Simulation summary

- GeSi7 (P-42m, #111), substitutional phosphorus impurity at the germanium site, -2.25% (001) epitaxial strain, dopant fraction 1/4: PBEsol a-axis lattice constant 5.335 angstrom, unit-cell parameter c 5.553 angstrom, avg. dopant–NN distance (4 neighbors) 2.316 angstrom, ΔV/V (per-atom volumes) -0.376 %
- TiMoTe4 (C2/m): rev-vdW-DF2 a-axis lattice constant 28.13 angstrom, cell parameter along the b axis 3.607 angstrom, unit-cell parameter c 6.352 angstrom, density 6.915 g/cc, mean distance to the closest neighbouring atom 2.750 angstrom, lattice angle β of the conventional cell 102.8 °
- cubic AlN (F-43m, #216): RPBE atomic volume 11 A^3/atom [observed: AlN (P63mc): volume = 10.43 Å³/atom (diffraction)]
- (11-20) ReRu surface (R-3m, #166), t_film = 5.4 Å: LDA (VWN) electronic DOS in a window of about ±0.2 eV centered on the Fermi energy 0.870 states/eV per atom